TaCo3 (R-3m): calculated and measured properties

Lattice constant c: lab: 18.87 Å (diffraction) | calculated: PBE 18.74 Å; PBEsol 18.5 Å; r2SCAN 18.59 Å
Volume: lab: 12.21 Å³/atom (diffraction) | calculated: PET-OMat-S (machine-learned potential) 12.01 Å³/atom; SevenNet-l3i5 (machine-learned potential) 12.02 Å³/atom; EAM (force field) 12.26 Å³/atom; PBEsol 11.53 Å³/atom; MACE-MPA-0 (machine-learned potential) 12.19 Å³/atom; BEEF-vdW 12.07 Å³/atom; PBE 11.97 Å³/atom; r2SCAN 11.84 Å³/atom; PET-OMAD-S (machine-learned potential) 11.53 Å³/atom
Lattice constant a: lab: 5.186 Å (diffraction) | calculated: PBE 5.154 Å; r2SCAN 5.109 Å; PBEsol 5.089 Å